When Sc4As2SbSe (space group P2/m, no. 10) (+2.4% isotropic strain within the (001) plane) is calculated with PBEsol, the electronic DOS in a window of about ±0.2 eV centered on the Fermi energy is 0.302 states/eV per atom, the strain energy E_s is 10.39 meV/atom and the mean in-plane normal stress in the tension-positive convention is 3.313 GPa.

When titanium palladium gallium antimonide (Ti2Pd2GaSb) (space group Fdd2, no. 43) is calculated with HSE06, the theoretical band gap E_g is 0.85 eV.

When C36H32O4 (space group P-1) (at 1 GPa) is calculated with rVV10, the lattice constant a is 8.086 Å, the b-axis length is 8.795 Å, the c is 9.868 Å, the volumetric mass density is 1.424 g/cc, the mean nearest-neighbor separation is 1.152 Å and the shortest center-to-vertex distance in the H coordination polyhedron is 1.087 Å. When C36H32O4 (P-1) is measured, a = 8.496, b = 9.22, c = 10.151 Å (single crystal, 293 K, single-crystal X-ray diffraction, on the paper's own axes).

We ran HSE06+D3(BJ) on C28H16S2 (space group P21/c) (at 3 GPa) and found that its theoretical smallest valence-to-conduction band gap at the same k-point is 2.670 eV.

We ran PET-OMat-S (machine-learned potential) on MnFe2CoNi intermetallic (space group Fmm2, no. 42) (under uniaxial strain of +2% in the [010] direction) and found that its strain energy E_s is 1.465 meV/atom and its σ (uniaxial, tension positive) is 2.208 GPa.

When iron boride (Fe4B3) (space group C2/c, no. 15) (under +1.5% shear between [001] and [010]) is calculated with LDA, the magnetic moment per atom is 0.95 Bohr magnetons per atom.

We ran r2SCANh on platinum thallium fluoride (PtTl2F6) (space group P-3m1, no. 164) (under uniaxial strain of -1.5% in the [1-100] direction) and found that its theoretical band gap E_g is 3.50 eV.

When strontium osmium fluoride (SrOsF6) (space group R-3, no. 148) is calculated with PBEsol, the mean atomic volume is 12.9 A^3/atom.

When iron niobium fluoride (FeNbF6) (space group Fm-3m, no. 225) (at p = 1.5 GPa) is calculated with rVV10, the electronic DOS in a window of about ±0.2 eV centered on the Fermi energy is 0.640 states/eV per atom, the spin polarisation in the vicinity of the Fermi level is -100 % and the largest local magnetic moment (spin contribution) is 3.469 μ_B.

When Ga4Cu4Pd4Ti2ZrHf (space group I-42m, no. 121) (at p = 2.5 GPa) is calculated with PBEsol, the electronic DOS in a window of about ±0.4 eV centered on the Fermi energy is 0.422 states/eV per atom.

When La9Mn2Sn3 (space group P-3m1) is calculated with PET-OMat-S (machine-learned potential) (remark: without LO-TO splitting), the highest-frequency Γ mode without LO–TO splitting is 170 1/cm.

We ran r2SCAN on calcium magnesium titanium oxide (CaMgTi4O8) (space group Amm2, no. 38) and found that its lattice constant a is 9.997 Å, its b-axis length is 2.965 Å, its c is 9.659 Å, its volumetric mass density is 4.453 g/cc and its mean nearest-neighbor separation is 2.036 Å.

When V2SnPt2Te10 (space group Cm) is calculated with r2SCAN+D3(BJ), the mean atomic volume is 26.9 A^3/atom.

When Pt3Sn intermetallic (space group Pmmn, no. 59) (with the lattice vectors of Ni3Sn) is calculated with PBEsol, the theoretical band gap E_g is 0.00 eV.

When VMnFe intermetallic (space group P4/nmm, no. 129) is calculated with PBEsol+DMFT, the max. long-lived d moment (PM state) is 1.105 μ_B, the max. instantaneous d moment is 2.031 μ_B and the quasiparticle mass enhancement 1/Z is 2.421.

When Au2CO3 (space group P21/m) is calculated with rev-vdW-DF2, the formation enthalpy is -0.55 eV atom⁻¹.